Calculated properties

Compound & Symmetry & System & Functional & Remark & Result & measured \\
\hline
Li$_2$NbO$_6$Ta & R3 & at 12 GPa & DFT-PBEsol & - & lattice constant a 5.077 Å; lattice constant c 13.32 Å; density 6.432 g/cm³; mean distance to the nearest neighbour 1.908 Å; shortest distance from Ta to its first shell of neighbours 1.891 Å; longest distance from Ta to its first shell of neighbours 2.068 Å & - \\
ZrTiO4 & P2/c & - & PET-OMat-S (machine-learned potential) & - & lowest optical phonon at the zone centre (negative if imaginary) 109.7 cm⁻¹ & - \\
IrNi$_2$PtSi$_4$ & Pm & biaxial ε$_∥$ = -2.4%, (100) plane & DFT-PBEsol & - & longest distance from Ni to its first shell of neighbours 2.791 Å; strain normal to the (100) plane 2.409 % & - \\
cesium sodium bismuth chloride & P4/mmm & at 8 GPa & DFT (LDA) & - & hole mass (harmonic mean over directions) 0.487 m_e & - \\
MnCoNi6 & Pmm2 & +4.5% uniaxial strain along [001] & MEAM (force field) & - & volume 11.4 Å³ per atom & - \\
Pt3Fe & P4/mmm & - & DFT (r2SCAN) & - & density of states within about 0.4 eV of the Fermi level 0.741 states/eV per atom; largest spin moment on one atom 3.579 μB & Pt3Fe (phase not stated): ordered moment 3.3 μB (for Fe) \\
indium monotelluride & P$\bar{6}$m2 & biaxial ε$_∥$ = -1.5%, (0001) plane & PBE+D4 & without LO-TO splitting & highest zone-center phonon 212 cm⁻¹ & - \\
2H ε-gallium selenide & - & - & PBE+D3(BJ) & - & volume 24.4 Å³ per atom & volume 24.14 Å³/atom (diffraction) \\
N$_8$Si$_5$Zr & Pm & biaxial ε$_∥$ = -0.8%, (100) plane & CHGNet 0.3.0 (machine-learned potential) & - & volume 11.7 Å³ per atom & - \\
O$_4$TaV & P$\bar{4}$m2 & - & DFT-PBE & - & magnetic moment 0.33 μB per atom & - \\
D022 titanium trialuminide & I4/mmm & uniaxial strain ∥ [110]: -0.8% & DFT (r2SCAN) & - & volume 15.5 Å³ per atom & - \\
AlLa$_3$O$_6$ & Pm & - & DFT (r2SCAN) & - & calculated band gap 3.48 eV & - \\
lead(II) chloride & P6$_3$mc & - & GW (G0W0@PBE) & - & calculated smallest direct gap 4.720 eV & PbCl2 (orthorhombic, Pnma): band gap 4.88 eV (298 K) \\
Sn & Pm-3m & - & PET-OMat-S (machine-learned potential) & - & bulk modulus 47 GPa & Sn (I41/amd): bulk modulus 53 GPa \\
CSiTa$_2$ & Pmmn & - & DFT-PBE & - & formation energy -0.34 eV per atom & - \\
NbRu & P4/mmm & uniaxial strain ∥ [110]: -1% & DFT-PBE & - & density of states within about 0.2 eV of the Fermi level 1.156 states/eV per atom; mean Fermi velocity 4.685 10⁵ m/s; energy relative to the unstrained cell 0.829 meV/atom; uniaxial stress, positive in tension -1.540 GPa & - \\
AsB$_4$P$_2$Sb & Pmm2 & uniaxial strain ∥ [001]: +2% & DFT (LDA) & without LO-TO splitting & highest zone-center phonon 738 cm⁻¹ & - \\
ScTaO4 & I-4m2 & - & DFT (LDA) & - & volume 12.8 Å³ per atom & - \\
GaP & R-3m & - & DFT-PBEsol & - & electron effective mass 0.26 electron masses & GaP (F-43m): electron mass 0.254 m_e \\
C$_2$NbSi & P3m1 & - & PET-OMAD-S (machine-learned potential) & - & formation energy 0.06 eV per atom & - \\
Bi$_2$SeTe$_2$ & C2/m & - & DFT (LDA) & - & volume 30.4 Å³ per atom & - \\
GeN$_8$Si$_2$Sn$_3$ & Pm & - & DFT (LDA) & doubtful: it includes the strain energy of another functional's geometry & formation energy -0.48 eV per atom & - \\
Al$_2$N$_5$Sc$_3$ & I4/mmm & - & DFT (r2SCAN) & - & formation energy -1.74 eV per atom & - \\
AgAuS & Cmcm & - & WC & doubtful: the gap is so narrow that the bands may be inverted & electron effective mass 0.08 electron masses & - \\
Ga$_2$MgS$_2$Se$_2$ & C2 & - & DFT-PBEsol & - & formation energy -0.84 eV per atom & - \\
InB2P3 & R3 & - & PET-MAD-S 1.6 (machine-learned potential) & - & volume 16.0 Å³ per atom & - \\
mercury thiogallate & P$\bar{4}$2m & - & DFT-PBE & doubtful & static dielectric constant 12.5 & - \\
CaF$_4$Mg & Cmmm & uniaxial strain ∥ [100]: +2.4% & DFT (LDA) & - & energy relative to the unstrained cell 3.076 meV/atom; uniaxial stress, positive in tension 3.383 GPa & - \\
ScInN2 & R-3m & -2% biaxial strain in the (0001) plane & MACE-MPA-0 (machine-learned potential) & - & volume 11.8 Å³ per atom & - \\
MgZnO2 & P-4m2 & +3% shear strain between [100] and [001] & PET-OMAD-S (machine-learned potential) & - & energy relative to the unstrained cell 2.176 meV/atom; shear stress 1.951 GPa & - \\
wurtzite gallium arsenide & - & - & PET-MAD-S 1.6 (machine-learned potential) & - & shear modulus (Hill average) 40.30 GPa; Young's modulus (Hill average) 99.80 GPa; elastic constant C11 122.6 GPa; elastic constant C12 41.01 GPa; elastic constant C13 25.58 GPa; elastic constant C33 142.4 GPa & GaAs (F-43m): Young's modulus 124 GPa; GaAs (zincblende, F-43m): shear modulus 48.8 GPa (isotropic polycrystal average) \\
MnRu$_4$ & R$\bar{3}$m & - & MACE-MPA-0 (machine-learned potential) & - & elastic constant C44 131.9 GPa; Poisson's ratio (Hill average) 0.233; longitudinal speed of sound in a polycrystal 6.284 km/s; transverse speed of sound in a polycrystal 3.706 km/s; elastic Debye temperature 512.5 K & - \\